Simulation summary

PBE+D3(BJ) predicts that Ti2VS4Se2 in P3m1, No. 156 ((0001) in-plane biaxial strain of -2%) has a lattice strain Δd/d0 of the (0001) planes of 1.681 %.
PBEsol gives ZrMoNi6 in Pmm2, No. 25 an average DOS within approximately ±0.2 eV of the Fermi level of 0.814 states/eV per atom.
r2SCAN gives ScGa2AlS6 in R3, No. 146 a reciprocal of the direction-averaged inverse hole effective mass of 0.873 m_e.
PBE gives a 2D sheet of ZrSeTe a ⟨dNN⟩ of 2.788 Å, a vertical distance between the top and bottom atoms of 3.539 Å, a cell parameter a of 3.815 Å and an average nearest-neighbor distance at the 6-coordinate Zr site of 2.830 Å.
PBEsol predicts that CdSnO3 (cadmium metastannate) in C2/m, No. 12 has a cell parameter a of 13.93 Å, a b lattice parameter of 3.290 Å, a lattice parameter c of 6.318 Å, a calculated density of 6.637 g/cm3, a ⟨dNN⟩ of 2.050 Å and a β angle of the conventional unit cell of 105.3 degrees. As measured, CdSnO3 (perovskite type, Pnma) has a density of 7.615 g/cm³ (X-ray cell volume).
LDA predicts that Co2PF in R3m has a magnetic moment per atom of 0.48 Bohr magnetons per atom.
PBE gives In2GaAlO6 in P-6m2, No. 187 ([0001] axis strained uniaxially by +0.8%) (remark: without LO-TO splitting) an ω_max(Γ) of 681 cm-1.
PBE gives CoPd2Fe in Cm, No. 8 a mean atomic volume of 13.6 A^3/atom.
PBEsol predicts that Te in Pm-3m (+0.75% biaxial strain in the (110) plane) has a mean atomic volume of 31.5 A^3/atom. When unstrained Te (P3121) is measured, the volume is 33.99 Å³/atom (diffraction).
PBE predicts that CsCl-type LiMg has an average DOS within approximately ±0.2 eV of the Fermi level of 0.412 states/eV per atom and a mean magnitude of the group velocity on the Fermi surface of 9.232 10⁵ m/s.
PET-OMat-S (machine-learned potential) gives TiMoHf2 in Fm-3m a vL (polycrystal) of 3.655 km s⁻¹, a polycrystalline transverse sound velocity of 1.405 km s⁻¹ and a Debye temperature from elastic constants of 177.9 K.
PET-OMAD-S (machine-learned potential) predicts that Pb2ZnS2Se in P3m1, No. 156 has a Voigt–Reuss–Hill shear modulus of 16.73 GPa, an aggregate Young's modulus Y (VRH) of 46.04 GPa, an elastic stiffness c11 of 73.79 GPa, an elastic stiffness c12 of 56.89 GPa, an elastic stiffness c13 of 47.53 GPa and an elastic stiffness c33 of 109.5 GPa.
PBE+D3(BJ) predicts that TaSnS4 in P-6m2, No. 187 has a calculated density of 5.832 g/cm3, a ⟨dNN⟩ of 2.535 Å, a cell parameter a of 3.431 Å, a lattice parameter c of 11.95 Å and an average nearest-neighbor distance at the 6-coordinate Sn site of 2.570 Å.
HSE06 gives Si2GeSn in P-4m2, No. 115 ((110) in-plane biaxial strain of -0.5%) a computed smallest direct gap of 0.884 eV.
LDA+U predicts that Ba2Mn2OSe2F2 in I4/mmm (spins alternating (101) planes) (remark: doubtful: it includes the strain energy of another functional's geometry) has an energy relative to the FM-initialized state of -100.8 meV per Mn atom.
PW91 gives B1 cadmium sulphide (external pressure of 3 GPa) (remark: doubtful: it includes the strain energy of another functional's geometry) an enthalpy relative to the wurtzite phase of 21.46 meV per atom.
LDA gives a 2D sheet of GaTe (gallium telluride) an electron affinity (EA) of 3.62 eV.
PET-MAD-S 1.6+D3(BJ) (machine-learned potential) predicts that CdHg4S5 in R3m, No. 160 has a lowest q = 0 optical phonon frequency ν_opt (minus sign if imaginary) of 15.75 cm-1.
PBE+U predicts that Gd2SnS5 in Pbam, No. 55 has a highest spin moment of any atom of 6.870 μ_B.
PBEsol predicts that InP (indium phosphide) has a bulk modulus of 66 GPa. In experiments on it, the bulk modulus is 71 GPa (cubic).
r2SCAN predicts that antiperovskite Mn3GaC has an average DOS within approximately ±0.2 eV of the Fermi level of 0.440 states/eV per atom, a spin polarization ratio near the Fermi energy of -36.52 % and a highest spin moment of any atom of 2.982 μ_B. In experiments on it, the ordered moment is 1.8 μB (cubic, for Mn, 4.2 K).
PET-OMat-S (machine-learned potential) predicts that HfWN2 in P-6m2 (remark: without LO-TO splitting) has an ω_max(Γ) of 578 cm-1.
r2SCAN gives KBaF3 in Pm-3m, No. 221 (remark: doubtful) a reciprocal of the direction-averaged inverse hole effective mass of 1.829 m_e.
PBEsol predicts that TiRuO4 in Pmn21, No. 31 ([001] axis strained uniaxially by -0.75%) has a mean atomic volume of 10.4 A^3/atom.
PBEsol gives AgCu7O4 in P2/m, No. 10 (remark: doubtful: the k-points may have missed a band edge, or a crossing of bands) an electron effective mass of 1.10 m_e.
SCAN gives CuInSn2P4 in I-4 an electron effective mass of 0.04 m_e.
PBEsol predicts that La4Y2O9 in R3, No. 146 ((0001) in-plane biaxial strain of -0.5%) has a lowest q = 0 optical phonon frequency ν_opt (minus sign if imaginary) of 89.02 cm-1.
PBEsol predicts that Cu2CdZnO4 in P4/mmm has a formation energy of -0.72 eV atom⁻¹.
PBEsol gives SiGe3O8 in C2, No. 5 (+2% strain along [010], no Poisson relaxation) an electron effective mass of 0.51 m_e.
HSE06@PBE gives Pb2WO5 in Pnma, No. 62 a computed energy band gap of 3.04 eV. As measured, Pb2WO5 (C2/m) has an optical gap of 3.9 eV (at an unstated temperature, by ultraviolet and visible reflectance, on a powder).
PBE gives Mg3ZnO4 in P-43m, No. 215 ((001) in-plane biaxial strain of -1.5%) a computed energy band gap of 2.65 eV.
HSE06@PBE gives Na2BiSbO6 in R3, No. 146 ((0001) in-plane biaxial strain of +2%) a computed energy band gap of 2.55 eV.